Computed values

C2Cl4N3P [Cmcm], -1% uniaxial strain along [001] by r2SCAN+rVV10 → volume 18.8 Å³/atom
Co7Rh2Ru3 [P3m1, trigonal] by PET-OMat-S (machine-learned potential) → volume 12.3 Å³/atom
Sn2MoS4Se2 [C2/m, monoclinic], ε_biax = -1% in the (001) plane by r2SCAN+rVV10 → cell length a 19.29 Å, b 3.559 Å, cell parameter along the c axis 5.956 Å, crystallographic density D_x 5.033 g cm⁻³, mean NN distance 2.529 Å, minimum first-shell coordination distance d_min of Se 2.593 Å
UIr [P21/c], +3% uniaxial strain along [010] by PBEsol → volume 19.7 Å³/atom [measured: unstrained UIr (P21): volume 20.57 Å³/atom (diffraction)]
CuAu-type InCuS2 by r2SCAN → directional harmonic mean hole mass ⟨1/m_h*⟩⁻¹ 0.235 m₀, median of the optical transition energies 4.542 eV [measured: InCuS2 (roquesite, I-42d): hole mass 1.3 m_e (Hall effect)]
Pb2BaTe3 [P-3m1, trigonal], (0001)-plane biaxial strain: +1%, cell clamped out of plane by GW (G₀W₀@HSE06) → computed direct band gap 1.967 eV, median of the optical transition energies 3.566 eV
MoAs2 [Cmc21], -2% biaxial strain in the (001) plane by SCAN → density of states N(E) averaged over approximately E_F ± 0.2 eV 0.154 states/eV per atom
Li4CaP2 [R-3m, rhombohedral] by HSE06 (remark: doubtful: it includes the strain energy of another functional's geometry) → E_f -0.92 eV atom⁻¹
Sc3GaN3As [P3m1, trigonal] by HSE06 (remark: doubtful: it includes the strain energy of another functional's geometry) → E_f -1.12 eV atom⁻¹
hexagonal HgO, ε_biax = +1.5% in the (10-10) plane by HSE06+D3 → m_e* 1.15 m₀
W3Mo4 [Fmm2] by PBEsol+DMFT → largest persistent d-electron local moment in the paramagnet 0.109 Bohr magnetons, largest equal-time local magnetic moment of any d shell 1.751 Bohr magnetons, quasiparticle mass renormalisation 1.065
Rh2PbS6 [P-31m, trigonal] by PBEsol → density of states N(E) averaged over approximately E_F ± 0.2 eV 0.522 states/eV per atom, Hill shear modulus 30.22 GPa, isotropic Young's modulus in the Voigt–Reuss–Hill (VRH) scheme 81.51 GPa, elastic constant C11 148.0 GPa, elastic constant C12 96.21 GPa, elastic constant C13 61.19 GPa
Co4FeCr3 [Fmm2, orthorhombic] by PBEsol → volume 10.2 Å³/atom
LiScZrCoCu2Al3 [Pm] by r2SCAN → bulk modulus B_0 98 GPa
BiLuBa2O6 [C2/m, monoclinic] by r2SCAN (remark: doubtful) → directional harmonic mean hole mass ⟨1/m_h*⟩⁻¹ 1.031 m₀
MoTaSeTe3 [P3m1] by SOGGA (remark: doubtful: it includes the strain energy of another functional's geometry) → E_f -0.39 eV atom⁻¹